First-principles data

Q: What does r2SCAN+rVV10 give for nitrogen on the sulfur site (NS) (site 2 of 3) in a sheet of Sn5S6Se4 (substituted fraction x = 1/12)?
A: The calculated widest gap near the Fermi level is 0.846 eV and the calculated gap between filled and empty levels is 0.846 eV.

Q: What does HSE06 give for antimony on the hafnium site (Sb(Hf)) in cubic hafnium pyrovanadate (Pa-3, no. 205) (substituted fraction x = 1/4) (remark: doubtful: a hybrid seldom loses a moment, so this one has probably kept a false state from its start)?
A: The calculated widest gap near the Fermi level is 3.673 eV, the calculated gap between filled and empty levels is 0.000 eV, the net spin moment of the cell is 0.000 μB and the largest spin moment on one atom is 0.000 μB.

Task: estimate the r2SCAN+rVV10 result for tellurantimony (antimony telluride).
Answer: calculated widest gap near the Fermi level 0.267 eV and calculated gap between filled and empty levels 0.267 eV
Experiment gives it a band gap of 0.28 eV.

Task: estimate the HSE06 result for selenium on the nitrogen site (SeN) in silver tetracyanoborate (AgBC4N4) (P-43m, no. 215) (substituted fraction x = 1/16).
Answer: calculated widest gap near the Fermi level 2.971 eV, calculated gap between filled and empty levels 0.951 eV, net spin moment of the cell 1 μB and largest spin moment on one atom 0.403 μB

Task: estimate the HISS result for a neutral tellurium-site vacancy (VTe) (site 2 of 2) in Zn5S3Te2 (Cm, no. 8) (periodic cell with 30 atoms).
Answer: calculated widest gap near the Fermi level 2.021 eV and calculated gap between filled and empty levels 2.021 eV

Task: estimate the GW (G0W0@r2SCAN) result for neutral interstitial palladium (Pd(i)) in potassium hexafluoropalladate(IV) (K2PdF6) (P-3m1, no. 164) (periodic cell with 27 atoms) (remark: doubtful).
Answer: calculated widest gap near the Fermi level 2.781 eV

Q: What does HSE06 give for selenium on the tellurium site (SeTe) in 2H-molybdenum ditelluride (2.78% Se-doped)?
A: The calculated widest gap near the Fermi level is 1.196 eV and the calculated gap between filled and empty levels is 1.196 eV.
Experiment gives undoped MoTe2 (2H, P63/mmc) a band gap of 1.0 eV.

Task: estimate the HSE06 result for In4PAs2Sb (I-4).
Answer: calculated widest gap near the Fermi level 0.470 eV and calculated gap between filled and empty levels 0.470 eV

Q: What does HSE06 give for Li5PbNb2O8 (P2) (middle pair)?
A: The calculated widest gap near the Fermi level is 2.586 eV and the calculated gap between filled and empty levels is 0.334 eV.

Q: What does MGGAC give for platinum on the boron site (PtB) in zinc-blende boron phosphide (F-43m, no. 216) (substituted fraction x = 1/27) (remark: doubtful)?
A: The calculated widest gap near the Fermi level is 0.536 eV.
When undoped BP (F-43m) is measured, the band gap is 2.0 eV (298 K).

Q: What does HSE06 give for silicon on the gallium site (SiGa) (site 3 of 3) in Ga7P6As (R3, no. 146) (substituted fraction x = 1/14)?
A: The calculated widest gap near the Fermi level is 2.122 eV and the calculated gap between filled and empty levels is 0.000 eV.

Task: estimate the SCAN0 result for chalcostibite copper antimony disulfide.
Answer: calculated widest gap near the Fermi level 2.403 eV and calculated gap between filled and empty levels 2.403 eV
Measurements on CuSbS2 (Pnma) find an optical gap of 1.5 eV (surface oxidised to antimony oxide, optical measurements).

Task: estimate the WC result for RbCl3 (P-1, no. 2).
Answer: calculated widest gap near the Fermi level 2.542 eV and calculated gap between filled and empty levels 2.542 eV

Task: estimate the PBEsol0 result for Mg15ReP8N24 (P1, no. 1).
Answer: calculated widest gap near the Fermi level 2.754 eV, calculated gap between filled and empty levels 2.754 eV and largest spin moment on one atom 1.539 μB

Q: What does vdW-DF-cx give for silver on the gold site (AgAu) in gold(I) chloride (AuCl) (I41/amd, no. 141) (substituted fraction x = 1/16)?
A: The calculated widest gap near the Fermi level is 1.895 eV and the calculated gap between filled and empty levels is 1.895 eV.

Q: What does TM give for InGaSe2 (Pmm2, no. 25)?
A: The calculated widest gap near the Fermi level is 0.859 eV and the calculated gap between filled and empty levels is 0.859 eV.

Task: estimate the PBEsol result for a neutral Zn-on-Cd antisite in MgCdZn4S6 (R3m) (48-atom cell).
Answer: calculated widest gap near the Fermi level 1.755 eV and calculated gap between filled and empty levels 1.755 eV

Q: What does TASK give for phosphorus on the arsenic site (PAs) in Sn2As2Te5 (P-3m1, no. 164) (12.5% P-doped)?
A: The calculated widest gap near the Fermi level is 0.234 eV and the calculated gap between filled and empty levels is 0.234 eV.

Q: What does GW (G0W0@r2SCAN) give for phosphorus on the oxygen site (PO) (4-fold site) in 6H-Ba4Ta2O9 (P63/m, no. 176) (substituted fraction x = 1/18)?
A: The calculated widest gap near the Fermi level is 2.283 eV and the calculated gap between filled and empty levels is 1.996 eV.

Task: estimate the DSH result for AlB4N5 (I-4).
Answer: calculated widest gap near the Fermi level 6.009 eV and calculated gap between filled and empty levels 6.009 eV

Task: estimate the HSE12s result for a sheet of Hf2TiSe6.
Answer: calculated widest gap near the Fermi level 1.004 eV and calculated gap between filled and empty levels 1.004 eV

Q: What does LDA give for lanthanum on the yttrium site (LaY) in Y2MnS4 (I41/amd, no. 141) (substituted fraction x = 1/8)?
A: The calculated widest gap near the Fermi level is 0.817 eV and the calculated gap between filled and empty levels is 0.817 eV.

Q: What does r2SCAN give for selenium on the oxygen site (SeO) in scheelite-type barium tungstate (I41/a, no. 88) (12.5% Se-doped)?
A: The calculated widest gap near the Fermi level is 3.473 eV and the calculated gap between filled and empty levels is 3.473 eV.

Q: What does HSE06 give for germanium on the boron site (GeB) (site 1 of 6) in B8N3P4As (Pmm2, no. 25) (substituted fraction x = 1/32)?
A: The calculated widest gap near the Fermi level is 0.528 eV, the calculated gap between filled and empty levels is 0.528 eV, the net spin moment of the cell is 1 μB and the largest spin moment on one atom is 0.172 μB.

Q: What does r2SCAN give for a neutral P-on-Al antisite (site 1 of 2) in Ga3Al3PAs5 (Pmm2) (24-atom cell)?
A: The calculated widest gap near the Fermi level is 0.439 eV and the calculated gap between filled and empty levels is 0.000 eV.

Task: estimate the DSH result for aluminum on the boron site (AlB) in calcite-type ytterbium borate (substituted fraction x = 1/8) (remark: 4f levels left out).
Answer: calculated widest gap near the Fermi level 8.502 eV and calculated gap between filled and empty levels 8.502 eV

Task: estimate the r2SCAN result for Cd2Zn2S3Se (Fmm2, no. 42).
Answer: calculated widest gap near the Fermi level 1.710 eV and calculated gap between filled and empty levels 1.710 eV

Task: estimate the HSE06 result for arsenic on the tellurium site (AsTe) in MgCdZn2Te4 (I-42m, no. 121) (substituted fraction x = 1/16).
Answer: calculated widest gap near the Fermi level 1.908 eV and calculated gap between filled and empty levels 0.000 eV

Task: estimate the HSE06 result for a neutral nickel antisite on the titanium site (NiTi) in BaTiNiAs2 (I-4m2, no. 119) (periodic cell with 25 atoms).
Answer: calculated widest gap near the Fermi level 0.480 eV, calculated gap between filled and empty levels 0.480 eV and largest spin moment on one atom 0.870 μB

Q: What does evGW0@r2SCAN give for hydrogen on the oxygen site (HO) (site 2 of 4) in YTiSi2O7 (C2, no. 5) (14.3% H-doped)?
A: The calculated widest gap near the Fermi level is 4.131 eV and the calculated gap between filled and empty levels is 2.651 eV.

Task: estimate the vdW-DF3-opt2 result for CdZn3S4 (R3m, no. 160).
Answer: calculated widest gap near the Fermi level 1.382 eV and calculated gap between filled and empty levels 1.382 eV
Experiment gives Cd0.25Zn0.75S (alloy, P63mc) a band gap of 3.2 eV (film, optical absorption).

Q: What does r2SCAN+rVV10 give for KBiSSe (R3m)?
A: The calculated widest gap near the Fermi level is 1.645 eV and the calculated gap between filled and empty levels is 1.645 eV.